DFT results

germanium ditelluride (GeTe2) (P21/c, No. 14) (at 3 GPa) was studied in r2SCAN+D3(BJ), where its volume equals 29.0 Å^3/atom.
Within rev-vdW-DF2, 3R-molybdenum diselenide (-1.2% biaxial strain in the (0001) plane) is found to have a volume of 20.2 Å^3/atom.
RbKCd2Cl4Br2 (I4/mmm, No. 139) was studied in AM05, where its volume equals 29.9 Å^3/atom.
Within r²SCAN, Ba3As2Sb (P-62m, No. 189) is found to have a volume of 38.9 Å^3/atom.
Ge2Si (Imm2, No. 44) was studied in r²SCAN, where its volume equals 21.8 Å^3/atom.
Within PBEsol+U+D3(BJ)-ATM, Cd6ZrO8 (Fm-3m, No. 225) is found to have a volume of 13.4 Å^3/atom.
Within r²SCAN, Al3B2As5 (Imm2, No. 44) is found to have a volume of 18.9 Å^3/atom.
lonsdaleite (carbon) was studied in TPSS, where its volume equals 5.7 Å^3/atom. Measurements on C (P63/mmc) find a volume of 5.66 Å³/atom (diffraction).